When ScInS2 (R-3m, no. 166) is calculated with r2SCAN, the calculated smallest direct gap is 1.532 eV. When BaSe3 (P-421m) is calculated with HSE06, the calculated smallest direct gap is 2.009 eV. When BaSe3 (P-421m) is measured, the smallest direct gap is 1.7 eV (powder, optical absorption edge). When ordered GaTe0.75Se0.25 (P3m1, no. 156) (applied [0001]–[11-20] shear of +0.75%) is calculated with HISS+SOC, the calculated smallest direct gap is 1.243 eV. We ran DD-RSH-CAM on AlB2P3 (P3m1, no. 156) and found that its calculated smallest direct gap is 2.332 eV. When GaAl5P5Sb (P3m1) is calculated with r2SCAN, the calculated smallest direct gap is 0.555 eV. When TlNaTeBr4Cl2 (C2, no. 5) is calculated with HSE12, the calculated smallest direct gap is 3.409 eV, the hole mass (harmonic mean over directions) is 0.994 m_e, the shear modulus (Hill average) is 3.92 GPa, the Young's modulus (Hill average) is 10.51 GPa, the Poisson's ratio (Hill average) is 0.340 and the longitudinal speed of sound in a polycrystal is 2.064 km/s. We ran LDA on ordered Mg0.75Zn0.25Se (R-3m, no. 166) and found that its calculated smallest direct gap is 1.111 eV. We ran HSE06 on strontium peroxide (C2/c, no. 15) (under 2.5 GPa pressure) and found that its calculated smallest direct gap is 5.529 eV.